Computed values

PET-OMat-S+D3(BJ) (machine-learned potential) run on LaF3 (P63/m) finished: bulk modulus B0 = 50 GPa; vs measured: LaF3 (tysonite, P-3c1): bulk modulus 104.9 GPa
PBEsol+U run on GdSn3 (Pm-3m) (remark: not the ground state) finished: net spin moment = 1.78 Bohr magnetons per atom
r2SCAN meta-GGA run on Hf2N (I41/amd) finished: electronic DOS in a window of about ±0.2 eV centered on the Fermi energy = 0.402 states/eV per atom
DFT (PBEsol) run on In2Al3As4P (I-4m2) finished: hole effective mass mh* harmonically averaged over directions = 0.165 m_0
r2SCAN+D3(BJ) run on ZrW2MoSe3S5 (Pm), [100] axis strained by +1%, remaining dimensions unchanged finished: average nearest-neighbor distance = 2.459 Å, minimum first-shell distance around Zr = 2.484 Å, first-shell Zr bond distance (max.) = 2.698 Å
MACE-MPA-0 (machine-learned potential) run on CrNbCN (C2/m) finished: lowest optical phonon frequency at Γ (imaginary shown as negative) = -214.4 cm-1
DFT (PBEsol) run on Ta2Nb7 (C2/m), at 2 GPa finished: electronic DOS in a window of about ±0.2 eV centered on the Fermi energy = 1.398 states/eV per atom, G_VRH = 40.48 GPa, isotropic Young's modulus in the Voigt–Reuss–Hill (VRH) scheme = 113.6 GPa, ν_VRH = 0.403, longitudinal acoustic velocity (polycrystalline average) = 4.810 km/s, isotropic aggregate VS = 1.940 km/s
HSEsol run on Ru3PtNi2 (Pmma) finished: electronic DOS in a window of about ±0.4 eV centered on the Fermi energy = 0.901 states/eV per atom
r2SCAN meta-GGA run on CoNi2Si3 (P4/mmm) finished: mass per unit volume = 6.740 g/cm³, average nearest-neighbor distance = 2.392 Å, lattice constant a = 2.784 Å, c = 8.280 Å, d_avg (Si site to first-shell neighbours) = 2.482 Å
r2SCAN meta-GGA run on In3Sb2As (I4/mmm), [110] axis strained by +1.6%, remaining dimensions unchanged finished: electronic DOS in a window of about ±0.2 eV centered on the Fermi energy = 0.559 states/eV per atom, strain energy = 2.411 meV/atom, longitudinal stress in uniaxial tension (+) or compression (−) = 1.778 GPa
HSE06 hybrid DFT run on Zn2SnSiP4 (I-4) finished: calculated minimum direct band gap = 2.203 eV, hole effective mass mh* harmonically averaged over directions = 0.264 m_0
r2SCAN meta-GGA run on CaTiF6 (Fm-3m), (001) in-plane biaxial strain of +2% finished: average volume per atom = 18.3 Å^3/atom; vs measured: unstrained CaTiF6 (R-3m): volume 16.99 Å³/atom (diffraction)